Computed values

Within EAM (force field), NiCuAl [No. 156] (remark: doubtful: it relaxed to a cell whose proportions differ from the given one's by over 8%) is found to have a volume of 13.1 Å³/atom.
Within GGA-PBE, KSbS2 [No. 15] is found to have a volume of 31.2 Å³/atom.
Within GGA-PBE, CrF2 [No. 14] is found to have a volume of 13.6 Å³/atom. Measurements on it find a volume of 12.96 Å³/atom (diffraction).
Within PET-OMat-S (machine-learned potential), orthorhombic Co2P is found to have a volume of 10.7 Å³/atom. Measurements on it find a volume of 10.92 Å³/atom (diffraction).
AgO [No. 131] was studied in GGA-PBEsol, where its volume equals 14.3 Å³/atom. In the lab, AgO (C2/c) shows a volume of 13.33 Å³/atom (diffraction).
HfPb2Si3N8 [No. 6] was studied in GGA-PBE, where its volume equals 13.8 Å³/atom.
CuScAsCl [No. 160] was studied in PBE+D3(BJ), where its volume equals 22.1 Å³/atom.
Within PET-MAD-S 1.6 (machine-learned potential), HfSnSi2O8 [I-4m2] is found to have a volume of 10.7 Å³/atom.